DFT results

stannite-type CuZn$_{2}$GaSe$_{4}$ by r²SCANh => computed smallest direct band-gap energy E$_{g}$,dir 1.74 eV, theoretical density 5.42 g/cm³
Yb$_{3}$SbN in Pm-3m, cubic by PBE => theoretical density 9.87 g/cm³, cohesive energy per atom 3.69 eV per atom, total DOS at the Fermi energy 0.83 per eV per atom
Ba2YPaO6 in Fm-3m by TASK => computed band gap 4.26 eV
CeAu₂Sn in Fm3̄m by r2SCAN => V/N 22.8 Å³/atom
Ti$_{6}$AlGe in P-6m2, hexagonal by r2SCAN => magnetization M 0.00 μ_B/atom
fluorite-type LaH$_{2}$ in Fm-3m, cubic by r2SCAN => incompressibility 64 GPa [experimental value: bulk modulus 66.7 GPa (at room temperature, by high-pressure x-ray diffraction)]
W$_{3}$Se$_{2}$Br$_{12}$ in C2/m, monoclinic by an optimally tuned hybrid (PBE-based, with a spin-orbit correction) => computed E$_{g}$^dir − E$_{g}$ (optimally tuned hybrid) 0.03 eV
Cu$_{13}$Ti$_{5}$Te$_{11}$Se$_{5}$ in P1, triclinic by r²SCAN+rVV10 => E$_{form}$ -0.47 eV per atom
Na3NiO3 in Cmc21, transition: Néel by r²SCAN fit to orders, mean field => mean-field Néel temperature T_N from energy mapping 474 K
K$_{3}$NaBe$_{2}$F$_{8}$ in P-3m1, trigonal by PBE => magnetization M 0.00 μ_B/atom
Tl6MgI10 in P-31c by r²SCAN+rVV10 => E$_{form}$ -0.75 eV per atom
perovskite KNiF$_{3}$ by r²SCAN+U+rVV10 => computed band gap 5.12 eV [experimental value: band gap 6.2 eV (cubic perovskite, approximate value)]